DFT results

With DFT-r2SCAN, we obtain for chalcopyrite AgAlSe2 (+2% uniaxial strain along [001], other dimensions held) a mean distance to the nearest neighbour of 2.478 Å, a shortest distance from Ag to its first shell of neighbours of 2.681 Å and a longest distance from Ag to its first shell of neighbours of 2.681 Å.
With HISS, we obtain for orthorhombic Cu1 In2 La1 Si1 (Imm2) a calculated band gap of 0.0 eV.
Calculations on hexagonal B8 Ta3 Zn1 (P6/mmm) (on the lattice of MgTa3B8) with DFT-PBEsol yield a density of states within about 0.4 eV of the Fermi level of 0.233 states/eV per atom.
Calculations on CaIr2Al3 (P4/mmm) with DFT-r2SCAN yield a formation energy of -0.7 eV/atom.
With AM05, we obtain for monoclinic Cd3 Ga1 In2 P3 Se3 (Cm) a mean electron effective mass of 0.06 m_e.
With DFT-HSE06, we obtain for Sc3B4 (Immm) a density of states within about 0.2 eV of the Fermi level of 0.343 states/eV per atom.
With M11-L, we obtain for BeO (Pm-3n) a calculated smallest direct gap of 5.137 eV. Experimentally, BeO (P63mc) has a band gap of 10.59 eV (ground-state structure, not zinc-blende; at Γ).
Calculations on hexagonal Ag1 Lu1 Sn1 (P6_3mc) (on the lattice of ScAgSn) with DFT-r2SCAN yield a density of states within about 0.2 eV of the Fermi level of 0.140 states/eV per atom, a Drude plasma energy (mean over directions) of 2.345 eV, a Drude plasma energy (in the basal plane) of 2.648 eV, a resistivity times mean free path, ρλ (mean over directions) of 57.14 10⁻¹⁶ Ω m², a resistivity times mean free path, ρλ (in the basal plane) of 46.18 10⁻¹⁶ Ω m² and a resistivity times mean free path, ρλ (along c) of 108.9 10⁻¹⁶ Ω m².
Calculations on SrPdBr6 (R-3m) with DFT-r2SCAN (remark: doubtful) yield a mean electron effective mass of 0.23 m_e.
With DFT-PBEsol, we obtain for tetragonal Co1 Ta2 (I4/mcm) (+2% biaxial strain in the (110) plane, other dimensions held) (remark: without LO-TO splitting) a highest zone-center phonon frequency of 303 cm-1.
Calculations on Cd4SSe3 (R3m) (+1% biaxial strain in the (0001) plane) with DFT-r2SCAN yield an energy relative to the unstrained cell of 1.519 meV/atom and a mean in-plane stress, positive in tension of 0.867 GPa.
Calculations on trigonal Al1 As3 Ga1 In1 (P3m1) with DFT-r2SCAN yield a volume of 25 Å³/atom.
With DFT-r2SCAN, we obtain for orthorhombic O4 Sn1 W1 (Pnna) (+0.75% biaxial strain in the (100) plane) (remark: doubtful: two programs disagree under PBEsol) a calculated band gap of 1.6 eV. Measurements on unstrained O4 Sn1 W1 (α (orthorhombic), Pnna) find a band gap of 1.7 eV (indirect, approximate).
With DFT (LDA), we obtain for orthorhombic Ba1 O3 Sn1 (Cmcm) (remark: doubtful: it includes the strain energy of another functional's geometry) a formation energy of -2.5 eV/atom.
With DFT-HSE06, we obtain for tetragonal Ag1 Cu1 In2 S4 (I-4) (at 4 GPa) (remark: without LO-TO splitting) a highest zone-center phonon frequency of 347 cm-1.
With DFT-r2SCAN, we obtain for hexagonal Ag1 Si1 Y1 (P-6m2) a lowest optical phonon at the zone centre (negative if imaginary) of 103.6 cm⁻¹.
Calculations on orthorhombic Pd1 Sb2 Sn1 (Cmmm) with DFT-r2SCAN yield a density of states within about 0.2 eV of the Fermi level of 0.536 states/eV per atom and a mean Fermi velocity of 7.513 10⁵ m/s.
Calculations on trigonal Mo2 S2 Se4 Sn1 (P3m1) with r2SCAN+rVV10 (remark: without LO-TO splitting) yield a highest zone-center phonon frequency of 388 cm-1.
With HSE06+D3(BJ), we obtain for monoclinic ordered CdBr0.25Cl1.75 (Pm) a bulk modulus of 24 GPa.
With N12, we obtain for cubic Ru3 W1 (Pm-3m) (remark: without LO-TO splitting) a highest zone-center phonon frequency of 184 cm-1.
With DFT-PBEsol, we obtain for HfTaTi2N4 (Pmmm) a volume of 10 Å³/atom.
With DFT-r2SCAN, we obtain for stannite Cu2ZnSnS4 (+2.25% uniaxial strain along [100]) a volume of 20 Å³/atom. Measurements on unstrained Cu2ZnSnS4 (I-4) find a volume of 20.02 Å³/atom (293 K, diffraction).
With DFT (LDA), we obtain for monoclinic Cd1 Mg1 Se1 Te2 Zn1 (C2) a hole mass (harmonic mean over directions) of 0.232 m_e.
Calculations on cubic Au1 Ga1 Mg1 Y1 (F-43m) with DFT-PBEsol yield a formation energy of -0.7 eV/atom.
Calculations on tetragonal Rh3 Ti2 Y1 (P4/mmm) (on the lattice of YHf2Rh3) with PET-OMat-S (machine-learned potential) yield a lowest optical phonon at the zone centre (negative if imaginary) of 52.97 cm⁻¹.
Calculations on orthorhombic Ni1 Pt1 Zn1 Zr1 (Imm2) with DFT-HSE06 yield a volume of 15 Å³/atom.
With DFT-PBEsol, we obtain for rhombohedral Be2 Cd2 Hg1 Se5 (R3m) a bulk modulus of 56 GPa.
Calculations on YAuO2 (R-3m) with DFT (LDA) (remark: without LO-TO splitting) yield a highest zone-center phonon frequency of 677 cm-1.
Calculations on BiGaSb2S6 (R3m) (on the lattice of BiInSb2S6) with r2SCAN+D3(BJ) yield a mean distance to the nearest neighbour of 2.660 Å and a mean distance from the Ga site to its 6 nearest neighbours of 2.611 Å.
Calculations on monoclinic Bi3 Sb1 Se6 (Pm) with rVV10 yield a formation energy of -0.4 eV/atom.
Calculations on tetragonal Co1 Ge4 Ir3 La4 (I-42m) with DFT-r2SCAN yield a volume of 22 Å³/atom.
Calculations on monoclinic wolframite-type CuWO4 (P2/c) (+1% biaxial strain in the (010) plane) with DFT-HSE06 (remark: not the ground state; doubtful: two programs disagree under PBEsol) yield a mean in-plane stress, positive in tension of 2.008 GPa.